When rutile WO2 in P4_2/mnm, #136 is calculated with r²SCAN, the volume is 11.0 Å³ per atom. Measurements on WO2 (P21/c) find a volume of 11.09 Å³/atom (diffraction).
When SnTiS4 in Imma, #74 ((100) biaxial strain, ε = +1.5%) is calculated with PET-OMAD-S (machine-learned potential), the volume is 21.5 Å³ per atom.
We ran GGA-PBEsol on MoN in P63/mmc (-1.6% biaxial strain in the (0001) plane) and found that its volume is 9.6 Å³ per atom. In experiments on unstrained MoN (P63mc), the volume is 10.01 Å³/atom (diffraction).
We ran SevenNet-l3i5 (machine-learned potential) on Zr4Al3C6 in P63/mmc (at 5 GPa) and found that its volume is 12.2 Å³ per atom.
When delafossite AlAgO2 in R-3m, #166 is calculated with GGA-PBE, the volume is 11.4 Å³ per atom. When AlAgO2 (P63/mmc) is measured, the volume is 11.09 Å³/atom (diffraction).
When SnSrO3 in Imma, #74 ((001) biaxial strain, ε = -1.5%) is calculated with rigid-ion Morse (force field), the volume is 13.1 Å³ per atom. As measured, unstrained SnSrO3 (Pnma) has a volume of 13.13 Å³/atom (diffraction).
When Sn2PdCu4Ag in R3m, #160 is calculated with PET-OMat-S (machine-learned potential), the volume is 15.8 Å³ per atom.
We ran GGA-PBEsol on Hf2VNiSi4 in Pm and found that its volume is 15.1 Å³ per atom.
When TiBa3O5 in I4/mcm, #140 ((110) biaxial strain, ε = +1%) is calculated with PET-OMAD-S+D3(BJ) (machine-learned potential), the volume is 16.9 Å³ per atom.
When Al2In2N3P in Pmm2, #25 is calculated with r²SCAN, the volume is 14.9 Å³ per atom.
When beta-Zn2BaAs2 is calculated with GGA-PBEsol, the volume is 21.9 Å³ per atom. Experimentally, Zn2BaAs2 (Pnma) has a volume of 23.19 Å³/atom (diffraction).
When BiSbS2 in P3m1 (+1.2% biaxial strain in the (0001) plane) is calculated with PET-OMat-S+D3(BJ) (machine-learned potential), the volume is 26.2 Å³ per atom.
We ran PBE+D3(BJ) on Cd2MgPAs in P3m1, #156 (+3.6% axial strain in the [11-20] direction) and found that its volume is 21.2 Å³ per atom.
When BiSbSeTe2 in R3m, #160 (at 3 GPa) is calculated with PBE+D3, the volume is 29.9 Å³ per atom.
When ordered TiS0.5Se1.5 in P3m1, #156 is calculated with LDA, the volume is 19.2 Å³ per atom.
We ran GGA-PBEsol on Ta2Se5 in I4/mmm, #139 and found that its volume is 39.0 Å³ per atom.
When VTiPb2O6 in P4/mmm, #123 is calculated with GGA-PBEsol, the volume is 11.7 Å³ per atom.
When ordered Ga0.5In0.5As0.5Sb0.5 in P3m1, #156 ((0001) biaxial strain, ε = -0.75%) is calculated with PET-OMAD-S (machine-learned potential), the volume is 28.1 Å³ per atom.
We ran GGA-PBEsol on CaLi4N2 in I4_1/amd, #141 ((001) biaxial strain, ε = -1.2%) and found that its volume is 12.4 Å³ per atom.
When LuLaB6C6 in R3m, #160 is calculated with PET-OMat-S (machine-learned potential) (remark: doubtful: it relaxed to a cell whose proportions differ from the given one's by over 8%), the volume is 10.0 Å³ per atom.
We ran GGA-PBEsol on Ag3YBr6 in Fm-3m and found that its volume is 31.6 Å³ per atom.
When ZnO in P4/nmm is calculated with LDA (remark: doubtful: it relaxed to a cell whose proportions differ from the given one's by over 8%), the volume is 10.4 Å³ per atom. In the lab, ZnO (P63mc) shows a volume of 11.90 Å³/atom (293 K, diffraction).
We ran MACE-MPA-0 (machine-learned potential) on Al2Ta in P6_222, #180 (at 16 GPa) and found that its volume is 15.2 Å³ per atom.
We ran BLYP on ScLa3 in Imm2, #44 (+2.4% axial strain in the [010] direction) and found that its volume is 36.5 Å³ per atom.
When CuZnO2 in P3m1 (at 10 GPa) is calculated with PET-OMAD-S (machine-learned potential), the volume is 10.8 Å³ per atom.
When Pb4CuSe4S4 in R3m, #160 is calculated with PET-MAD-S 1.6 (machine-learned potential), the volume is 26.6 Å³ per atom.
When MoZrN2 in P-3m1, #164 is calculated with PET-OMat-S (machine-learned potential), the volume is 11.2 Å³ per atom.
When CdBi2 in I4/mmm, #139 is calculated with r2SCAN+rVV10, the volume is 28.2 Å³ per atom.
We ran PET-MAD-S 1.6 (machine-learned potential) on ordered Hf0.125Zr0.5Ti0.375Si in Pm, #6 ((001) biaxial strain, ε = +0.75%) and found that its volume is 16.7 Å³ per atom.
We ran GGA-PBEsol on Rh and found that its volume is 13.5 Å³ per atom. As measured, Rh (Fm-3m) has a volume of 13.75 Å³/atom (diffraction).
We ran PBE+D3(BJ) on ordered GaTe0.5Se0.5 in P3m1, #156 (+1.6% axial strain in the [11-20] direction) and found that its volume is 27.4 Å³ per atom.
We ran PET-MAD-S 1.6 (machine-learned potential) on CrWO6 in P4cc, #103 and found that its volume is 12.7 Å³ per atom.